Crystal & Symmetry & System & observed & Method & Remark & Result \\
\hline
BaO (barium oxide) & No. 129 & - & BaO (phase not stated): electron mass = 0.86 m_e (500 to 700 K, polaron, Hall mobility) & r²SCAN+D3(BJ) & - & mean electron mass 0.75 m_e \\
CdSnSb₂ (cadmium tin antimonide) & No. 156 & P = 3 GPa & - & PBE & - & volume 34 Å³/atom \\
Ge₃N₂P₂ & No. 11 & - & - & PET-OMat-S (machine-learned potential) & - & lowest optical phonon at the zone centre (negative if imaginary) -85.80 cm⁻¹ \\
Al₅P₃As₂ & No. 160 & - & - & PET-OMat-S (machine-learned potential) & - & energy of formation -0.6 eV/atom \\
Sc₃InN₄ (scandium indium nitride) & No. 139 & - & - & HSEsol & - & calculated band gap 1.6 eV \\
Ti₂Ta₅C₆Si & No. 160 & - & - & SevenNet-l3i5 (machine-learned potential) & without LO-TO splitting & top optical phonon 656 cm-1 \\
TiSnS₄ (titanium tin sulfide) & No. 74 & ε_[100] = +2%, uniaxial & - & PBE & doubtful: the gap is so narrow that the bands may be crossed or inverted & calculated band gap 0.1 eV \\
Nb₂CS₂ & - & 2D sheet, +1% uniaxial strain along the shortest lattice vector & - & PBE & - & work function 5.6 eV \\
MgCdSSe & No. 156 & - & - & r2SCAN & - & hole mass (harmonic mean over directions) 0.464 m_e \\
bridgmanite (MgSiO3) & Pnma & - & volume = 8.14 Å³/atom (298 K, diffraction) & PET-OMat-S+D3(BJ) (machine-learned potential) & - & volume 8 Å³/atom \\
InSe (indium selenide) & - & 2D sheet, +0.75% equibiaxial in-plane strain & - & PW91 & - & mean electron mass 0.18 m_e \\
In₃Ga₃WO₁₂ (indium gallium tungsten oxide) & No. 146 & under biaxial strain of +1% in the (0001) plane & - & PET-OMat-S (machine-learned potential) & - & volume 12 Å³/atom \\